| Crystal | Symmetry | Case | lab value | Functional | Computed band gap [eV] |
|---|---|---|---|---|---|
| ScCuCr2S4 | P4/mmm | - | - | HSE06 | 0.58 |
| orthorhombic MgZn2O3 | Imm2, #44 | at 5 GPa | MgZn2O3 (alloy, P63mc): band gap 3.99 eV (film, optical transmission) | HSE06@PBE | 3.38 |
| trigonal CaMg2Sb2 | P-3m1, #164 | +2.4% uniaxial strain along [1-100], other dimensions held | - | GW (G₀W₀@PBE) | 1.40 |
| monoclinic CdInS2Br | C2/m, #12 | on the lattice of CdBiS2Br | - | HSE06@PBE | 1.59 |
| CsMgBiH6 | P3m1 | - | - | HSE06@PBE | 3.72 |
| CdI2-type MgI2 | P-3m1 | - | - | GW (G₀W₀@LDA) | 5.10 |
| cuprite Cu2O | - | +2.4% biaxial strain in the (110) plane | unstrained Cu2O (Pn-3m): band gap 2.1 eV (direct) | GW (G₀W₀@LDA) | 1.26 |
| trigonal InGaN2 | P3m1, #156 | - | In0.5Ga0.5N (alloy, wurtzite, P63mc): band gap 1.75 eV (film, 295 K, optical absorption) | LDA | 0.48 |